DFT results

Within r²SCAN, Sr3Al2Cd4 (C2/m, No. 12) is found to have a computed band gap of 0.00 eV.
Within rVV10, alpha-Bi2SeO5 (+4.5% (010) biaxial strain) is found to have a computed band gap of 2.84 eV.
B7NP6 (I-4m2, No. 119) was studied in optB88-vdW, where its computed band gap equals 0.76 eV.
Within HSE06, BaSrBi4O12 (C2/m, No. 12) (+1.6% (001) biaxial strain) is found to have a computed band gap of 2.69 eV.
Ta6FeC3S6 (C2/m, No. 12) was studied in MN12-SX, where its computed band gap equals 0.00 eV.
C50H48N6S2 (P-1, No. 2) was studied in mBEEF, where its computed band gap equals 0.97 eV.
Within r²SCAN, Tl2CuAuI6 (I4/mmm) (on the lattice of Cs2CuAuI6) (remark: doubtful: two programs disagree under PBEsol) is found to have a computed band gap of 0.75 eV.
Within PBEsol, Pb4SnSTe4 (R-3m) is found to have a computed band gap of 0.28 eV.
ZnPbHg4S2Se4 (Cm, No. 8) was studied in r2SCAN0, where its computed band gap equals 1.79 eV.
Ba2SnO2S2 (P2_1/m, No. 11) was studied in HSE06, where its computed band gap equals 3.44 eV.
cesium tetrafluoromanganate(II) (I4/mmm, No. 139) was studied in PBEsol (remark: not the ground state), where its computed band gap equals 1.82 eV.
Within GW (G0W0 from r2SCAN), gallium(III) chloride (P2_1/c, No. 14) (at a pressure of 8 GPa) is found to have a computed band gap of 5.48 eV.
Within CAM-B3LYP, Sn3Cl8 (P2_1/c, No. 14) is found to have a computed band gap of 5.47 eV.
Within WC, MgScAlTe4 (I-4) (-0.5% uniaxial strain along [110]) is found to have a computed band gap of 1.26 eV.
Within HSE06+D3, C18H22N2O4 (P-1, No. 2) is found to have a computed band gap of 5.39 eV.
fluorite-type palladium dihydride was studied in v2-sregTM, where its computed band gap equals 0.00 eV.
Within r2SCAN0, Rb2SiH6 (Fm-3m, No. 225) (-1% (111) biaxial strain) is found to have a computed band gap of 4.18 eV.
Within rev-vdW-DF2, orthorhombic bismuth trisulfide (at a pressure of 2 GPa) is found to have a computed band gap of 1.09 eV. Experimentally, Bi2S3 (Pnma) at ambient pressure has a band gap of 1.3 eV (298 K).
cubic perovskite KYbF3 (Pm-3m, No. 221) was studied in HSE06 (remark: 4f levels left out), where its computed band gap equals 8.51 eV.
Co3Pt2 (P-3m1, No. 164) (+1.5% (0001) biaxial strain) was studied in SOGGA11, where its computed band gap equals 0.00 eV.
Hf5Cr2N3 (R-3m) was studied in PBEsol+DMFT, where its computed band gap equals 0.00 eV.
Within HSE06, IrIn2 (Fddd, No. 70) (uniaxial strain ∥ [100]: -0.75%) is found to have a computed band gap of 0.00 eV.
C12H8AgN5O3 (C2) was studied in DD-r2SCANH, where its computed band gap equals 4.97 eV.
Within HSE06, CsYMnCl6 (P312, No. 149) is found to have a computed band gap of 5.49 eV.
carbon dioxide (Fm-3m, No. 225) (at a pressure of 4 GPa) was studied in HSE06, where its computed band gap equals 0.00 eV.
carbon diselenide (R-3c, No. 167) (at a pressure of 1 GPa) was studied in HSE06+D3, where its computed band gap equals 2.84 eV.
Within BLYP+D3, cubic antiperovskite Ca3GeO (Pm-3m, No. 221) (+3% (001) biaxial strain) is found to have a computed band gap of 0.00 eV. Experiment gives Ca3GeO (Imma) an optical gap of 0.8 eV (from a Tauc plot for a direct gap, at room temperature, by diffuse reflectance, on a pressed powder).
Within PBEsol, AlVTa2O8 (I-4, No. 82) is found to have a computed band gap of 0.41 eV.
Within DD-RSH-CAM, PbSnO3 (R-3) is found to have a computed band gap of 4.66 eV. Measurements on PbSnO3 (Fd-3m) find a band gap of 2.8 eV (powder, UV-vis diffuse reflectance).
LiHf3O6 (Cm, No. 8) (at the lattice parameters of LiTi3O6) was studied in MS-B86bl, where its computed band gap equals 0.00 eV.
Within LDA, Ag7Al3 (C2/m, No. 12) ([001]–[010] shear strain: +2.25%) is found to have a computed band gap of 0.00 eV.
Within r²SCAN, MnCo4Te6 (R-3, No. 148) (-2% (0001) biaxial strain) (remark: not the ground state) is found to have a computed band gap of 0.00 eV.